First-principles data

In experiments on CrAs (zincblende, F-43m), the saturation moment per atom is 1.5 μB (film, 300 K, epitaxial on GaAs(001), field in plane, SQUID magnetometry). Within revPBE+D3, MnP-type chromium arsenide (remark: in its own antiferromagnetic order) is found to have a net spin moment of 0.00 μB/atom.
pyrite-type rhodium diselenide was studied in vdW-DF-cx, where its net spin moment equals 0.00 μB/atom.
AuCu3-type YPd₃ was studied in r2SCAN+D3, where its net spin moment equals 0.00 μB/atom.
Bi₂Fe₄O₉ (Pbam, orthorhombic) was studied in GGA-PBEsol (remark: in its own antiferromagnetic order), where its net spin moment equals 0.00 μB/atom.
In the lab, ZnCr2Se4 (Fd-3m) shows a saturation moment per atom of 0.8571 μB (spinel, 2 K, magnetisation). spinel ZnCr₂Se₄ was studied in SCAN, where its net spin moment equals 0.86 μB/atom.
LiCa₃OsO₆ (R3̄c, rhombohedral) was studied in vdW-DF-cx (remark: in its own antiferromagnetic order), where its net spin moment equals 0.00 μB/atom.
MgZn2-type ScOs₂ was studied in r2SCANh, where its net spin moment equals 0.14 μB/atom.
When Ni3Al (Pm-3m) is measured, the saturation moment per atom is 0.0575 μB (L12). Within BEEF-vdW, gamma′-trinickel aluminide is found to have a net spin moment of 0.19 μB/atom.